DFT results

Formula; Space group; System; measured; Method; Result
AlNbTiC; No. 164; (11-20) face, 4.6 Å film; -; GGA-PBE; vacuum work function 3.7 eV
ordered LiTa0.5Nb0.5O3; No. 38; bismuth replacing tantalum, 1 in 4; -; GGA-PBE; "cell parameter a 5.726 angstrom; lattice constant b 6.672 angstrom; c 7.656 angstrom; mean dopant–neighbour distance over the 5 closest atoms 2.088 angstrom; change in cell volume per atom 1.819 %"
WMoSe4; P-6m2; -; Mo0.5W0.5Se2 (monolayer, P63/mmc): optical gap = 1.57 eV (monolayer, 300 K, photoluminescence); rev-vdW-DF2; calculated VBM–CBM gap 0.8 eV
Ge2C3; No. 160; 2D slab, 2 layers; -; rev-vdW-DF2; density of states N(E) averaged over approximately E_F ± 0.2 eV 0.128 states/eV per atom
rocksalt HfN; -; -; -; GGA-PBE; density of states N(E) averaged over approximately E_F ± 0.4 eV 0.295 states/eV per atom
Al2Ba3Si2; No. 71; (010) face, 5.0 Å film; -; GGA-PBEsol; specific surface energy 0.7 J m⁻²
ordered Al0.6In0.2Ga0.2As; No. 6; -; -; PET-OMAD-S+D3(BJ) (machine-learned potential); "longitudinal wave velocity of the polycrystalline aggregate 4.948 km s⁻¹; speed of sound (shear waves, polycrystal) 2.678 km s⁻¹; Debye temperature (elastic) 312.2 K"
BaSrBi; I4/mmm; (100) surface, 10.2 Å film; -; GGA-PBEsol; specific surface energy 0.4 J m⁻²
ZrSnS4; P2/m; sheet, 2 layers; -; PBE+D3(BJ); CBM depth below vacuum 6.3 eV
SnCoTh; No. 189; indium replacing tin, 1 in 9; -; r²SCAN; density of states N(E) averaged over approximately E_F ± 0.4 eV 0.458 states/eV per atom
rutile-type IrO2; -; nitrogen replacing oxygen, 1 in 16; -; GGA-PBEsol; substitution energy E_sub 1.7 eV
zincblende HfC; No. 216; (110) face, 14.3 Å film; -; HSE; calculated direct gap E_g,dir 1.083 eV